DFT results

triclinic C₁₇H₁₄O₃S in No. 2 | HSE06 | calculated minimum direct band gap: 3.86 eV | calculated band gap including spin-orbit coupling: 3.80 eV
cubic Ir1 P1 S1 in No. 198 | HSE06 | calculated minimum direct band gap: 3.18 eV | calculated band gap including spin-orbit coupling: 2.65 eV | calculated lowest direct bandgap including spin-orbit interaction: 3.10 eV
triclinic C₂₁H₄₈N₃NaZn in No. 1 | r2SCAN+rVV10 | calculated minimum direct band gap: 3.15 eV
orthorhombic C₇H₆Cl₂OS in No. 19 | HSE06 | calculated minimum direct band gap: 4.48 eV | calculated band gap including spin-orbit coupling: 4.45 eV
cubic O6 Os1 Rb2 Y1 in No. 225 | HSE06 | calculated minimum direct band gap: 1.05 eV
orthorhombic ditantalum pentoxide in No. 51 | HSE06 | calculated minimum direct band gap: 4.12 eV | calculated band gap including spin-orbit coupling: 3.49 eV | calculated lowest direct bandgap including spin-orbit interaction: 4.10 eV; vs observed: Ta2O5 (Amm2): band gap 4.0 eV (powder, diffuse reflectance); Ta2O5 (phase not stated): band gap 4.0 eV
orthorhombic Ca1 Cu1 F4 in No. 36 | HSE06 | calculated minimum direct band gap: 4.81 eV
tetragonal Cl6 Cs2 I1 Mn1 in No. 139 | HSE06 | calculated minimum direct band gap: 1.51 eV | calculated band gap including spin-orbit coupling: 1.31 eV
monoclinic Mn3 O4 Rb2 in No. 15 | HSE06 | calculated minimum direct band gap: 2.29 eV
Ag5Cu3(PO4)4 in C2/c | HSE06 | calculated minimum direct band gap: 0.72 eV
monoclinic Na3 Sc1 Se6 Tm2 in No. 12 | HSE06 (remark: 4f levels left out) | calculated minimum direct band gap: 3.11 eV
Cu2FeGeS4 in I-42m | GW (G₀W₀@r2SCAN) | calculated minimum direct band gap: 1.23 eV | calculated band gap including spin-orbit coupling: 1.17 eV | Z(VBM): 0.62 | CBM quasiparticle weight Z: 0.67
monoclinic Np1 Rb2 S6 Sc2 in No. 12 | HSE06 | calculated minimum direct band gap: 3.00 eV
Li6VCl8 in Fm-3m | HSE06 | calculated minimum direct band gap: 4.53 eV
KCoO2 in I-42d | HSE06 | calculated minimum direct band gap: 2.78 eV
Na2SrI2Br2 in C2/m | HSE06 | calculated minimum direct band gap: 4.28 eV | calculated band gap including spin-orbit coupling: 4.00 eV | calculated lowest direct bandgap including spin-orbit interaction: 4.00 eV